Simulation summary

MgCd2ZnS4 (R3m), neutral S vacancy (next to 3 Mg and 1 Zn), 32-atom cell, from the pure elements by r²SCAN => defect formation energy 4.47 eV
ZrPt2Se4Te2 (Cm), 2D sheet, 2 ML by rVV10 => electronic density of states near the Fermi level (within about 0.2 eV) 0.213 states/eV per atom
Pu2TaRh9 intermetallic (P-3m1), (0001) slab, 20.4 Å thick by PET-OMat-S (machine-learned potential) => surface energy 1.58 J m⁻²
AlB2-type CrB2 (P6/mmm), Sn atom occupying a Cr lattice site (Sn(Cr)), 1/8 substitution by r²SCAN => electronic density of states near the Fermi level (within about 0.4 eV) 0.320 states/eV per atom, spin polarization P close to the Fermi level 45.27 %, net magnetic moment of the simulation cell (spin only) 14.99 μ_B, maximum spin magnetic moment on a single atom 2.365 μ_B
ScTaCr4 intermetallic (F-43m), Ti atom occupying a Sc lattice site (Ti(Sc)), 1/4 substitution by GGA-PBEsol => ΔE_sub -0.67 eV
Bi4As2S3 (P-3m1), neutral S vacancy (3-fold site), 36-atom cell, from the pure elements by HSE06+D3(BJ) (remark: doubtful: it includes the strain energy of another functional's geometry) => defect formation energy 1.96 eV
Cr2ZrS4 (chromium zirconium sulfide) (C2/m), (001) slab, 10.8 Å thick by BEEF-vdW => magnetization M 0.87 μB per atom
YCrO3 (yttrium chromium oxide) (Pnma), (001) slab, 10.4 Å thick by CHGNet 0.3.0 (machine-learned potential) (remark: not the ground state) => surface energy 1.12 J m⁻²
Y5Ge3 (yttrium germanide) (P6_3/mcm), Pd atom occupying a Ge lattice site (Pd(Ge)), 1/12 substitution by r²SCAN => cell parameter a 8.485 Å, lattice parameter c 6.448 Å, average of the 11 shortest interatomic distances from the doping site 3.216 Å, change in cell volume per atom 0.136 %
V3P (Pm-3n), neutral P vacancy, 32-atom cell by HSE (remark: doubtful: the average over energy may be far from the value at the Fermi level itself, and can even change the other way) => electronic density of states near the Fermi level (within about 0.4 eV) 0.546 states/eV per atom
TlBr (Cmcm), neutral Tl vacancy, 24-atom cell, Br-rich by LDA (remark: doubtful: it includes the strain energy of another functional's geometry) => defect formation energy 0.15 eV
NbRh intermetallic (P2_1/m) by optPBE-vdW => theoretical E_gap 0.00 eV [experimental value: NbRh (phase not stated): band gap 0 eV (a metal, no gap)]
Ca3In2As4 (C2/m) by GGA-PBEsol => effective mass of electrons 0.29 m_e
BaPdGe (barium palladium germanide) (P2_13), (001) slab, 13.5 Å thick by GGA-PBEsol => work function Φ 3.13 eV
Cd2P3I(010) surface (C2/c), 4.6 Å thick by GGA-PBEsol => electron affinity (EA) 4.13 eV
NbCrP (niobium chromium phosphide) (P31m), Cl atom occupying a P lattice site (Cl(P)) (next to 6 Cr and 3 Nb), 1/9 substitution by AM05 (remark: doubtful: it includes the strain energy of another functional's geometry) => ΔE_sub 4.04 eV
Na5AuBr2Cl2 (C2/m) by PET-MAD-S 1.6 (machine-learned potential) => bulk modulus 23 GPa
YAu8Al2 intermetallic (C2/m), Zr atom occupying an Y lattice site (Zr(Y)), 1/4 substitution by r²SCAN => ΔE_sub 1.45 eV
CrPd9Ag2 intermetallic (P4/mmm), Fe atom occupying a Cr lattice site (Fe(Cr)), 1/4 substitution by BEEF-vdW (remark: not the ground state; doubtful) => net magnetic moment of the simulation cell (spin only) 13.74 μ_B
NbNi2 intermetallic (I4/mmm), (001) slab, 3.9 Å thick by HSEsol => electronic density of states near the Fermi level (within about 0.2 eV) 0.892 states/eV per atom
MoPd2Si3 (molybdenum palladium silicide) (Pmc2_1) by r²SCAN => electronic density of states near the Fermi level (within about 0.4 eV) 0.265 states/eV per atom
LaCmCl6 (P-6) by DD-r²SCANH => theoretical E_gap 6.55 eV
Sr3MoO6 (strontium molybdenum oxide) (P2_1/c) by HSE => theoretical width of the largest electronic gap close to EF 3.779 eV, theoretical E_gap (HOMO-LUMO) 3.779 eV
CrRh2Co (I4/mmm) by GGA-PBEsol (remark: doubtful) => magnetization M 0.15 μB per atom
IrPTe (Pmn21) by GGA-PBEsol => lowest q = 0 optical phonon frequency ν_opt (minus sign if imaginary) 100.5 1/cm, ε∞ (isotropic average) 18.49, static refractive index n(0) averaged over directions 4.300
In3GaAs4 (indium gallium arsenide) (P-4m2) by HSE => theoretical width of the largest electronic gap close to EF 0.463 eV, theoretical E_gap (HOMO-LUMO) 0.463 eV [experimental value: In0.75Ga0.25As (alloy, F-43m): band gap 0.57 eV (12 K, band-to-band photoluminescence peak)]
CoNiSi (cobalt nickel silicide) (Pnma), (110) slab, 8.8 Å thick by r²SCAN => surface energy 2.13 J m⁻²
M-GdTaO4, Eu atom occupying a Gd lattice site (Eu(Gd)), 1/4 substitution by HSE => theoretical E_gap (HOMO-LUMO) 3.598 eV, net magnetic moment of the simulation cell (spin only) 27 μ_B, maximum spin magnetic moment on a single atom 6.843 μ_B
MgSc4PtCu2 intermetallic (R-3m), (10-10) slab, 5.4 Å thick by r²SCAN+D3(BJ)-ATM => electronic density of states near the Fermi level (within about 0.2 eV) 0.904 states/eV per atom
Ba4HfSn2RuO12 (R-3m) by N12 (remark: doubtful: it includes the strain energy of another functional's geometry) => formation energy per atom -2.35 eV per atom
Pd2BiTe3 (palladium bismuth telluride) (P-3m1), Mo atom occupying a Bi lattice site (Mo(Bi)), 1/6 substitution by rev-vdW-DF2 (remark: doubtful: it includes the strain energy of another functional's geometry) => ΔE_sub 3.36 eV
Ti3AlC2 (titanium aluminum carbide) (P6_3/mmc), Sn atom occupying a Ti lattice site (Sn(Ti)) (3-fold site), 1/24 substitution by r²SCAN => cell parameter a 3.075 Å, lattice parameter c 18.70 Å, average of the 3 shortest interatomic distances from the doping site 2.310 Å, change in cell volume per atom 0.761 %